[HSE06] triclinic nickel(II) metavanadate: maximum spin magnetic moment on a single atom = 1.645 μ_B
[HSE03] calcite-type vanadium(III) borate in R-3c: maximum spin magnetic moment on a single atom = 1.581 μ_B
[PBE] Fe2IrPd in P4/mmm, under biaxial strain of +0.8% in the (001) plane: maximum spin magnetic moment on a single atom = 2.896 μ_B, strain energy per atom = 1.333 meV atom⁻¹, ⟨σ∥⟩ (tension positive) = 1.852 GPa
[r2SCAN] Rb2VF7 in Pmmn: maximum spin magnetic moment on a single atom = 0.000 μ_B
[revPBE] FeNiO2 in C2/m, -1% biaxial strain in the (100) plane: maximum spin magnetic moment on a single atom = 3.512 μ_B, strain energy per atom = 0.822 meV atom⁻¹, ⟨σ∥⟩ (tension positive) = -1.800 GPa
[LDA+U] Rb3CrBr6 in I4/mmm: maximum spin magnetic moment on a single atom = 3.248 μ_B
[rSCAN] CrVO4-type ferric orthophosphate, spins antiparallel between neighbouring (001) planes: maximum spin magnetic moment on a single atom = 4.149 μ_B; vs experiment: FePO4 (Pnma): ordered moment = 4.15 μB (for Fe, at 2 K, by neutron diffraction, on a powder)
[PBE+U] Cs2Rb2Cr2O5 in C2/c: maximum spin magnetic moment on a single atom = 2.800 μ_B
[PBE] Li4Fe2SiGe in P-3m1: maximum spin magnetic moment on a single atom = 2.270 μ_B
[PBE] GdGa3O6 in Cm, under biaxial strain of +2.4% in the (001) plane: maximum spin magnetic moment on a single atom = 6.765 μ_B, strain energy per atom = 10.14 meV atom⁻¹, ⟨σ∥⟩ (tension positive) = 5.476 GPa
[RPBE] Mn2SiTeO7 in Cm: maximum spin magnetic moment on a single atom = 3.634 μ_B
[PBE] AuCo2Sn in P-6m2, spins antiparallel between neighbouring (0001) planes: maximum spin magnetic moment on a single atom = 0.000 μ_B
[PBE] CaFe4B4 in P42/n: maximum spin magnetic moment on a single atom = 0.610 μ_B
[HSE06] LaGdCuO4 in Cmmm (remark: doubtful): maximum spin magnetic moment on a single atom = 6.860 μ_B
[r2SCAN] Rb2KFe2F7 in I4/mmm: maximum spin magnetic moment on a single atom = 3.670 μ_B
[PBE+U] barium nickel tetrafluoride (BaNiF4) in Cmc21: maximum spin magnetic moment on a single atom = 1.830 μ_B; vs experiment: ordered moment = 1.96 μB (orthorhombic, for Ni, 4.2 K)
[r2SCAN] Cu3VI6O18 in P-1: maximum spin magnetic moment on a single atom = 1.880 μ_B
[LDA+U] BaLaCo2O6 in P4/mmm, spins ferromagnetic (remark: doubtful): maximum spin magnetic moment on a single atom = 2.428 μ_B
[PBE0] Li7Mn4CoO12 in C2, under biaxial strain of +2% in the (001) plane (remark: not the ground state): maximum spin magnetic moment on a single atom = 3.719 μ_B
[PBE+U] BiFe3F12 in Im-3m: maximum spin magnetic moment on a single atom = 4.440 μ_B
[LDA] perovskite rubidium trifluoromanganate: maximum spin magnetic moment on a single atom = 4.007 μ_B
[PBE] MgCoO2 in P3m1 (remark: not the ground state): maximum spin magnetic moment on a single atom = 2.461 μ_B
[PBEsol] cubic perovskite potassium trifluoromanganate, under biaxial strain of -2% in the (001) plane: maximum spin magnetic moment on a single atom = 4.353 μ_B, strain energy per atom = 6.024 meV atom⁻¹, ⟨σ∥⟩ (tension positive) = -3.074 GPa; vs experiment: unstrained KMnF3 (perovskite, Pm-3m): ordered moment = 5.1 μB (for Mn, neutron diffraction)
[LAK] cobalt ferrite (CoFe2O4) in Fd-3m, under biaxial strain of +1.5% in the (001) plane: maximum spin magnetic moment on a single atom = 4.168 μ_B